Crystal & Symmetry & Case & Theory & Remark & Result & expt. \\
\hline
NbWB2 & P-1 & - & r2SCAN & - & volume 11 Å³/atom & - \\
L10 FeNi2Ga & - & - & PBEsol & - & volume 11 Å³/atom & - \\
La3CeCu2O8 & Amm2 & at 6 GPa & BEEF-vdW & - & spin polarisation near the Fermi level 16.87 %; largest spin moment on one atom 0.157 μB & - \\
TaNbC2 & P-6m2, no. 187 & - & HSE06 & - & theoretical band gap 0.0 eV & - \\
Ru2BiO6 & P-31m, no. 162 & under biaxial strain of +3% in the (0001) plane, other dimensions fixed & SevenNet-0 (machine-learned potential) & - & energy relative to the unstrained cell 21.39 meV/atom; mean in-plane stress, positive in tension 8.829 GPa & - \\
UNiGa & P-62m, no. 189 & - & r2SCAN & - & net magnetic moment 0.7 μB/atom & saturation moment per atom = 0.433 μB (single crystal, along c) \\
Cu9In2Ge & I4/mmm & I4/mmm order with 67% unlike pairs & PET-OMat-S (machine-learned potential) & - & volume 14 Å³/atom & - \\
Ba3Cr2O8 & R-3m, no. 166 & (10-10)-plane biaxial strain: +2.25% & HSE06 & - & largest spin moment on one atom 0.771 μB & - \\
NaBaHfNbO6 & F-43m & - & PBEsol & - & shear modulus (Hill average) 104.3 GPa; Young's modulus (Hill average) 262.8 GPa; elastic constant C11 377.7 GPa; elastic constant C12 84.12 GPa; elastic constant C44 82.80 GPa & - \\
Cu2CdGeS2Te2 & P1, no. 1 & - & WC & doubtful: it includes the strain energy of another functional's geometry & energy relative to the Fmm2 order 12.44 meV/atom & - \\
CaMnF6 & R-3, no. 148 & - & WC & - & net magnetic moment 0.4 μB/atom & - \\
Fe2Pd6CuAg & Cm, no. 8 & - & PBEsol & - & net magnetic moment 0.7 μB/atom & - \\
C2H8FN4O4P & Cc, no. 9 & - & HSE06+D3 & - & theoretical smallest direct gap 6.695 eV & - \\
Ti3Fe4Ga & P4/mmm, no. 123 & - & r2SCAN & - & reflectance at 589 nm 55.72 %; refractive index at 193 nm 1.070 & - \\
AlSc6InN8 & C2/m, no. 12 & - & PBEsol & - & volume 11 Å³/atom & - \\
Ta2Nb3Te4 & Cm & - & HSE06 & - & density of states within about 0.2 eV of the Fermi level 0.398 states/eV per atom & - \\
Ga4SbBi3 & R3m & - & HSE06 & doubtful: it includes the strain energy of another functional's geometry & formation energy -0.1 eV/atom & - \\
Ba4AgP & P2/m, no. 10 & - & r2SCAN & - & mean distance from the Ag site to its 6 nearest neighbours 3.366 Å & - \\
Mg2Pb5S5Se2 & Cm, no. 8 & - & r2SCAN & - & mean distance from the Pb site to its 4 nearest neighbours 2.947 Å & - \\
Ir3Co4 & Immm, no. 71 & - & SevenNet-0 (machine-learned potential) & - & lowest optical phonon at the zone centre (negative if imaginary) 49.43 cm⁻¹ & - \\
Cu2CdGeS4 & P1, no. 1 & - & HSE06 & - & volume 20 Å³/atom & Cu2CdGeS4 (Pmn21): volume = 19.85 Å³/atom (diffraction) \\
Mn2GeSn & P4/mmm, no. 123 & cell parameters taken from Mn2GeAl & PBEsol+DMFT & - & largest lasting moment of a d shell in the paramagnet 0.695 μB; largest instantaneous moment of a d shell 1.996 μB; mass enhancement of the quasiparticles 1.758 & - \\
MgGeN2 & R-3m, no. 166 & cell parameters taken from MnGeN2 & r2SCAN & - & mean distance to the nearest neighbour 1.790 Å; mean distance from the Mg site to its 6 nearest neighbours 2.081 Å & - \\
Nb3VPt8 & Immm, no. 71 & - & LAK & doubtful: it includes the strain energy of another functional's geometry & formation energy -0.7 eV/atom & - \\